monoclinic GaAl3As3Sb (space group Cm, #8), -0.5% (100) biaxial strain / DFT-HSE06 / cell length a 13.63 Å / cell parameter along the b axis 4.081 Å / lattice constant c 7.070 Å / ρ 4.264 g/cm3 / average nearest-neighbour interatomic distance 2.477 Å / shortest bond length from Al to its first coordination sphere 2.459 Å
orthorhombic V2Co3Ni (space group Cmmm, #65), under 10 GPa / DFT-r2SCAN / cell length a 3.536 Å / cell parameter along the b axis 10.71 Å / lattice constant c 3.334 Å / ρ 8.871 g/cm3 / average nearest-neighbour interatomic distance 2.406 Å / shortest bond length from Ni to its first coordination sphere 2.430 Å
tetragonal V2NbFe (space group P4/mmm, #123) / DFT-r2SCAN (remark: doubtful) / cell length a 3.053 Å / lattice constant c 6.136 Å / ρ 7.278 g/cm3 / average nearest-neighbour interatomic distance 2.620 Å
Cd4Hg2S4TeSe (space group P1), +1.5% biaxial strain in the (001) plane / DFT-r2SCAN / cell length a 7.503 Å / cell parameter along the b axis 7.505 Å / lattice constant c 7.354 Å / ρ 5.853 g/cm3 / average nearest-neighbour interatomic distance 2.591 Å / shortest bond length from Cd to its first coordination sphere 2.547 Å
monoclinic Cs2Na3LiAsP (space group Pm, #6) / DFT-HSE06 / cell length a 7.084 Å / cell parameter along the b axis 4.915 Å / lattice constant c 7.213 Å / ρ 2.960 g/cm3 / average nearest-neighbour interatomic distance 3.030 Å / lattice angle β of the conventional cell 90.65 degrees
ScNi2In (space group Immm) / DFT-r2SCAN / cell length a 4.397 Å / cell parameter along the b axis 4.398 Å / lattice constant c 6.224 Å / ρ 7.646 g/cm3 / average nearest-neighbour interatomic distance 2.693 Å / mean nearest-neighbour (NN) distance of indium for a coordination number of 8 2.694 Å
Mg8Cu2AlZn (space group P422), +1% uniaxial strain along [001] / DFT-r2SCAN / cell length a 6.626 Å / lattice constant c 5.195 Å / ρ 3.014 g/cm3 / average nearest-neighbour interatomic distance 2.709 Å / shortest bond length from Mg to its first coordination sphere 2.764 Å / largest Mg–ligand distance in the first coordination shell 3.557 Å
CdZn7Se2Te6 (space group Pmm2), +0.8% biaxial strain in the (010) plane / DFT-r2SCAN / cell length a 4.320 Å / cell parameter along the b axis 8.536 Å / lattice constant c 12.19 Å / ρ 5.518 g/cm3 / average nearest-neighbour interatomic distance 2.603 Å / shortest bond length from Cd to its first coordination sphere 2.790 Å
rhombohedral Mg2CdHg4S7 (space group R3m, #160), +1.5% (0001) biaxial strain / DFT-HSE06 / cell length a 4.201 Å / lattice constant c 69.74 Å / ρ 5.552 g/cm3 / average nearest-neighbour interatomic distance 2.526 Å / shortest bond length from Cd to its first coordination sphere 2.558 Å / largest Cd–ligand distance in the first coordination shell 2.562 Å
SmYO2Br2 (space group Imma) / rVV10 / cell length a 5.537 Å / cell parameter along the b axis 5.564 Å / lattice constant c 16.21 Å / ρ 5.732 g/cm3 / average nearest-neighbour interatomic distance 2.576 Å / shortest bond length from Sm to its first coordination sphere 2.322 Å
cubic HfPtSi (space group F-43m, #216), under 5 GPa / DFT-r2SCAN / cell length a 6.009 Å / ρ 12.30 g/cm3 / average nearest-neighbour interatomic distance 2.602 Å / shortest bond length from Hf to its first coordination sphere 2.602 Å / largest Hf–ligand distance in the first coordination shell 2.602 Å / volume change -2.627 %
trigonal PtSnTe3S (space group P3m1, #156), [11-20] axis strained uniaxially by +0.5% / r2SCAN+D3(BJ) / cell length a 4.000 Å / lattice constant c 11.32 Å / ρ 7.685 g/cm3 / average nearest-neighbour interatomic distance 2.726 Å / shortest bond length from S to its first coordination sphere 2.701 Å / largest S–ligand distance in the first coordination shell 2.707 Å
hexagonal LiBaAs (space group P-6m2, #187) / DFT-PBEsol / cell length a 4.481 Å / lattice constant c 4.517 Å / ρ 4.635 g/cm3 / average nearest-neighbour interatomic distance 2.869 Å
trigonal TiPt2Se6 (space group P-3m1, #164), under 8 GPa / r2SCAN+D3(BJ) / cell length a 3.617 Å / lattice constant c 15.03 Å / ρ 8.893 g/cm3 / average nearest-neighbour interatomic distance 2.493 Å / shortest bond length from Se to its first coordination sphere 2.465 Å / largest Se–ligand distance in the first coordination shell 2.543 Å
monoclinic Pd2Cl5F3 (space group Cm, #8), -3.6% (001) biaxial strain / DFT-r2SCAN / cell length a 9.238 Å / cell parameter along the b axis 7.444 Å / lattice constant c 7.135 Å / ρ 3.973 g/cm3 / average nearest-neighbour interatomic distance 2.102 Å / shortest bond length from Pd to its first coordination sphere 1.868 Å
tetragonal Sr2Fe2OSe2F2 (space group I4/mmm, #139), under 12 GPa / DFT-r2SCAN / cell length a 3.989 Å / lattice constant c 17.14 Å / ρ 6.076 g/cm3 / average nearest-neighbour interatomic distance 2.316 Å
hexagonal MoRu3 (space group P63/mmc, #194) / DFT-PBEsol / cell length a 5.433 Å / lattice constant c 4.311 Å / ρ 12.03 g/cm3 / average nearest-neighbour interatomic distance 2.665 Å
tetragonal HfTiAuCu (space group P4mm, #99) / DFT-r2SCAN / cell length a 3.302 Å / lattice constant c 6.135 Å / ρ 12.09 g/cm3 / average nearest-neighbour interatomic distance 2.745 Å
RbNaPtF6 (space group P312) / DFT-HSE06 / cell length a 5.757 Å / lattice constant c 5.914 Å / ρ 4.085 g/cm3 / average nearest-neighbour interatomic distance 2.080 Å
face-centered cubic Pd, -0.75% (111) biaxial strain / DFT-r2SCAN / cell length a 3.900 Å / ρ 11.92 g/cm3 / average nearest-neighbour interatomic distance 2.743 Å / shortest bond length from Pd to its first coordination sphere 2.743 Å / largest Pd–ligand distance in the first coordination shell 2.772 Å / out-of-plane strain ε_⊥ for the (111) orientation 0.819 % [expt.: unstrained Pd (Fm-3m): density 12 g/cm³ (at STP); unstrained Pd (fcc, Fm-3m): a = 3.89 Å]
half-Heusler LuNiSb, under 8 GPa / DFT-r2SCAN / cell length a 6.090 Å / ρ 10.45 g/cm3 / average nearest-neighbour interatomic distance 2.637 Å / shortest bond length from Lu to its first coordination sphere 2.637 Å / largest Lu–ligand distance in the first coordination shell 2.637 Å / volume change -6.343 % [expt.: LuNiSb (F-43m) at ambient pressure: a = 6.226 Å (295 K, powder X-ray diffraction)]
orthorhombic Al2PSb (space group Pmc21, #26) / DFT-HSE06 / cell length a 4.100 Å / cell parameter along the b axis 7.109 Å / lattice constant c 6.740 Å / ρ 3.495 g/cm3 / average nearest-neighbour interatomic distance 2.451 Å
orthorhombic Sr3PbO4 (space group Amm2, #38), +4.5% (100) biaxial strain / DFT-r2SCAN / cell length a 5.017 Å / cell parameter along the b axis 7.740 Å / lattice constant c 7.644 Å / ρ 5.975 g/cm3 / average nearest-neighbour interatomic distance 2.429 Å / shortest bond length from Pb to its first coordination sphere 2.273 Å
RuAl2 (space group Fddd), at 2 GPa / DFT-PBEsol / cell length a 4.684 Å / cell parameter along the b axis 7.942 Å / lattice constant c 8.745 Å / ρ 6.330 g/cm3 / average nearest-neighbour interatomic distance 2.559 Å / shortest bond length from Ru to its first coordination sphere 2.559 Å [expt.: RuAl2 (orthorhombic TiSi2 type, Fddd): a = 8.011, b = 4.716, c = 8.788 Å (ceramic, powder XRD, on the paper's own axes); RuAl2 (Fddd) at ambient pressure: density 6.206 g/cm³ (X-ray)]
monoclinic TiPt2S3Se3 (space group Cm, #8), -2.25% (001) biaxial strain / r2SCAN+D3(BJ) / cell length a 17.61 Å / cell parameter along the b axis 3.493 Å / lattice constant c 5.877 Å / ρ 7.086 g/cm3 / average nearest-neighbour interatomic distance 2.399 Å / shortest bond length from S to its first coordination sphere 2.315 Å
chalcopyrite ZnSnP2 (space group I-42d, #122), [001] axis strained uniaxially by +0.8% / DFT-HSE06 / cell length a 5.654 Å / lattice constant c 11.44 Å / ρ 4.469 g/cm3 / average nearest-neighbour interatomic distance 2.430 Å / shortest bond length from Zn to its first coordination sphere 2.401 Å / largest Zn–ligand distance in the first coordination shell 2.401 Å [expt.: unstrained ZnSnP2 (chalcopyrite, I-42d): a = 5.651, c = 11.302 Å (ordered, X-ray diffraction), density 4.527 g/cm³ (X-ray)]
orthorhombic InS (space group Pnnm, #58), +0.5% (001) biaxial strain / DFT-r2SCAN / cell length a 4.719 Å / cell parameter along the b axis 10.73 Å / lattice constant c 3.958 Å / ρ 4.870 g/cm3 / average nearest-neighbour interatomic distance 2.531 Å / shortest bond length from S to its first coordination sphere 2.531 Å [expt.: InS (orthorhombic, Pnnm): a = 4.451, b = 10.65, c = 3.946 Å (single crystal, 275 K, single-crystal X-ray diffraction, on the paper's own axes); unstrained InS (orthorhombic, Pnnm): density 5.2 g/cm³ (298 K)]
tetragonal La2Pd2PBiO2 (space group P4mm, #99), under 10 GPa / DFT-r2SCAN / cell length a 4.176 Å / lattice constant c 8.188 Å / ρ 8.867 g/cm3 / average nearest-neighbour interatomic distance 2.397 Å / shortest bond length from La to its first coordination sphere 2.347 Å / largest La–ligand distance in the first coordination shell 2.391 Å
rhombohedral MgZn4S4Se (space group R3m, #160), +2% (0001) biaxial strain / DFT-r2SCAN / cell length a 3.963 Å / lattice constant c 47.14 Å / ρ 3.831 g/cm3 / average nearest-neighbour interatomic distance 2.371 Å / shortest bond length from Zn to its first coordination sphere 2.340 Å / largest Zn–ligand distance in the first coordination shell 2.455 Å
rhombohedral LaGaO3 (space group R-3c, #167) / DFT-r2SCAN / cell length a 5.531 Å / lattice constant c 13.35 Å / ρ 7.229 g/cm3 / average nearest-neighbour interatomic distance 2.066 Å / mean nearest-neighbour (NN) distance of gallium for a coordination number of 6 1.975 Å [expt.: a = 5.579, c = 13.54 Å (high-temperature, LaAlO3 type, high-temperature phase, hexagonal axes); LaGaO3 (perovskite, Pnma): density 7.208 g/cm³ (from unit-cell volume)]
Si5C (space group P-6m2), -2% uniaxial strain along [1-100] / DFT-r2SCAN / cell length a 3.529 Å / lattice constant c 18.12 Å / ρ 2.557 g/cm3 / average nearest-neighbour interatomic distance 2.117 Å / shortest bond length from C to its first coordination sphere 1.923 Å / largest C–ligand distance in the first coordination shell 2.141 Å
orthorhombic V5Pd (space group Cmmm, #65), [001] axis strained uniaxially by -0.75% / DFT-r2SCAN / cell length a 4.386 Å / cell parameter along the b axis 12.31 Å / lattice constant c 2.978 Å / ρ 7.462 g/cm3 / average nearest-neighbour interatomic distance 2.495 Å / shortest bond length from V to its first coordination sphere 2.455 Å